DFT results

r²SCAN predicts that holmium scandium oxide (Pnma, no. 62) (remark: 4f levels left out) has a theoretical minimum vertical gap between the valence and conduction bands of 5.12 eV. As measured, HoScO3 (Pnma) has an optical gap of 5.95 eV (extrapolated as a direct gap, at an unstated temperature, by spectroscopic ellipsometry, on a film).
HSE06 gives Ba3SnO5 (I4/mcm) a theoretical minimum vertical gap between the valence and conduction bands of 2.89 eV and a theoretical band gap in the presence of spin-orbit coupling of 2.88 eV.
HSE06 gives Rb2Pb2Te3 (I213) a theoretical minimum vertical gap between the valence and conduction bands of 1.91 eV.
HSE06 gives Bi2Te2O5(TeO3)2 (P21/c) a theoretical minimum vertical gap between the valence and conduction bands of 4.14 eV.
HSE06 predicts that Zn2MnTa2O8 (C2/c) has a theoretical minimum vertical gap between the valence and conduction bands of 3.98 eV and a theoretical band gap in the presence of spin-orbit coupling of 3.93 eV.
HSE06 gives cesium metazirconate (Cmcm, no. 63) a theoretical minimum vertical gap between the valence and conduction bands of 5.40 eV and a theoretical band gap in the presence of spin-orbit coupling of 5.39 eV.
HSE06 gives ZrWMoO8 (P3m1) a theoretical minimum vertical gap between the valence and conduction bands of 4.80 eV.
HSE06 predicts that Zn2SnO4 (Pbam) has a theoretical minimum vertical gap between the valence and conduction bands of 3.21 eV and a theoretical band gap in the presence of spin-orbit coupling of 3.18 eV.
HSE06 predicts that Ga2Ge2O7 (P2_1/c, no. 14) has a theoretical minimum vertical gap between the valence and conduction bands of 4.52 eV.
HSE06 gives CuIn5Se4S4 (F-43m, no. 216) a theoretical minimum vertical gap between the valence and conduction bands of 1.14 eV and a theoretical band gap in the presence of spin-orbit coupling of 1.01 eV. Experimentally, CuIn5Se4S4 (phase not stated) has a band gap of 1.3 eV (film, spray-pyrolysed).
HSE06 predicts that GaAl2N3 (Cm, no. 8) has a theoretical minimum vertical gap between the valence and conduction bands of 4.72 eV. In the lab, GaAl2N3 (alloy, P63mc) shows a band gap of 4.87 eV (film, optical transmittance and reflectance).
HSE06 predicts that rock-salt calcium monotelluride (Fm-3m, no. 225) has a theoretical minimum vertical gap between the valence and conduction bands of 3.54 eV, a theoretical band gap in the presence of spin-orbit coupling of 2.03 eV, a density of 4.28 g/cm^3 and an energy relative to competing phases of -953 meV atom⁻¹. As measured, it has an optical gap of 4.1 eV and a density of 4.33 g/cm³ (B1).
HSE06 gives MgZn2P2 (P-3m1, no. 164) a theoretical minimum vertical gap between the valence and conduction bands of 2.18 eV.
HSE06 predicts that BiMn2O6 (P-31m, no. 162) has a theoretical minimum vertical gap between the valence and conduction bands of 1.65 eV.
HSE06 gives Zr3TeCl7 (P3m1) a theoretical minimum vertical gap between the valence and conduction bands of 1.29 eV and a theoretical band gap in the presence of spin-orbit coupling of 1.15 eV.
HSE06 predicts that orthorhombic perovskite sodium metatantalate (Pnma, no. 62) has a theoretical minimum vertical gap between the valence and conduction bands of 4.23 eV and a theoretical band gap in the presence of spin-orbit coupling of 4.13 eV. As measured, it has a band gap of 4.0 eV (perovskite, powder, solid-state synthesis at 850 °C) and a band gap of 4.0 eV (perovskite, approximate).
HSE06 predicts that Ba3ZnO4 (Pnma, no. 62) has a theoretical minimum vertical gap between the valence and conduction bands of 4.35 eV and a theoretical band gap in the presence of spin-orbit coupling of 4.35 eV.
HSE06 predicts that CN (R-3m) has a theoretical minimum vertical gap between the valence and conduction bands of 3.12 eV.
HSE06+D3 predicts that kochkarite (PbBi4Te7) (P-3m1) has a theoretical minimum vertical gap between the valence and conduction bands of 0.68 eV, a theoretical band gap in the presence of spin-orbit coupling of 0.20 eV, a density of 8.27 g/cm^3 and an energy relative to competing phases of 1 meV atom⁻¹. In experiments on PbBi4Te7 (P-3m1), the band gap is 0.2 eV and the density is 7.89 g/cm³ (kochkarite, calculated from X-ray cell).
HSE06 predicts that CuBe2GaSe4 (I-4, no. 82) has a theoretical minimum vertical gap between the valence and conduction bands of 2.53 eV and a theoretical band gap in the presence of spin-orbit coupling of 2.43 eV.
HSE06 gives BaCu2Te2 (Pnma, no. 62) a theoretical minimum vertical gap between the valence and conduction bands of 1.28 eV and a theoretical band gap in the presence of spin-orbit coupling of 1.10 eV.
HSE06 gives BeGeN2 (Pmc2_1, no. 26) a theoretical minimum vertical gap between the valence and conduction bands of 4.86 eV, a density of 4.99 g/cm^3 and an energy relative to competing phases of -152 meV atom⁻¹. Experimentally, BeGeN2 (Pmc21) has a band gap of 4.9 eV (powder, diffuse reflectance).
HSE06 gives BaAg2S2 (P-3m1, no. 164) a theoretical minimum vertical gap between the valence and conduction bands of 1.96 eV and a theoretical band gap in the presence of spin-orbit coupling of 1.94 eV.
r2SCAN+rVV10 gives ordered Mg0.25Zn0.75Te (Pmn2_1, no. 31) a theoretical minimum vertical gap between the valence and conduction bands of 2.04 eV. As measured, Mg0.25Zn0.75Te (alloy, F-43m) has a band gap of 2.4 eV (UV-vis-NIR transmittance).